DFT results

| Crystal | Symmetry | Case | experiment | Theory | Remark | Result |
|---|---|---|---|---|---|---|
| rock-salt CaS | - | - | volume 23.03 Å³/atom (diffraction) | GGA-PBE | - | volume 23.5 Å³/atom |
| zinc-blende CdTe | F-43m | at 1 GPa | CdTe (F-43m) at ambient pressure: hole mass 0.72 m_e, shear modulus 13.9 GPa (polycrystal), Young's modulus 38 GPa (polycrystal, 298 K), C11 53.3 GPa (single crystal, 293 K, ultrasonic); CdTe (cubic, F-43m) at ambient pressure: C12 36.5 GPa (single crystal, 300 K, ultrasonic or resonance frequency) | GGA-PBEsol | - | directionally averaged hole effective mass (harmonic mean) 0.144 m0; G_Hill 13.65 GPa; Young's modulus E in the Hill approximation 37.27 GPa; C11 56.89 GPa; C12 40.72 GPa |
| HfWVC3 | P3m1 | - | - | r²SCAN | - | formation enthalpy -0.50 eV atom⁻¹ |
| ordered BaSe0.75S0.25 | Pm-3m | - | - | PET-OMAD-S (machine-learned potential) | - | polycrystalline transverse sound velocity 2.078 km/s; elastic Debye temperature θD 211.5 K |
| Ca3AsCl3 | Pm-3m | - | - | LDA | - | Poisson's ratio from the Hill-averaged bulk and shear moduli 0.238; vL (polycrystal) 5.513 km/s; polycrystalline transverse sound velocity 3.233 km/s; elastic Debye temperature θD 364.5 K |
| ScLiGe | P63mc | - | - | SevenNet-l3i5 (machine-learned potential) | doubtful | formation enthalpy -0.64 eV atom⁻¹ |
| NiCuAl | I4mm | - | - | GGA-PBEsol | - | bulk resistivity × MFP, c direction 7.762 10⁻¹⁶ Ω m² |
| Ni2Ga3 | P-3m1 | - | - | SCAN | - | DOS within ~0.2 eV of EF 0.244 states/eV per atom |
| Si2N2O | Cmc21 | +2% uniaxial strain along [010] | - | PET-OMat-S (machine-learned potential) | - | strain energy per atom 3.245 meV atom⁻¹; tension-positive uniaxial stress 4.321 GPa |
| rock-salt ScSb | - | - | - | r²SCAN | - | DOS within ~0.2 eV of EF 0.145 states/eV per atom |
| B2 YZn | - | +2% biaxial strain in the (001) plane | unstrained YZn (Pm-3m): band gap 0 eV (a metal, no gap) | GGA-PBEsol | - | computed energy gap 0.00 eV |
| hcp Sc | P6_3/mmc | at 2 GPa | Sc (P63/mmc) at ambient pressure: bulk modulus 56.6 GPa (CRC Handbook value) | GGA-PBEsol | - | K0 64 GPa |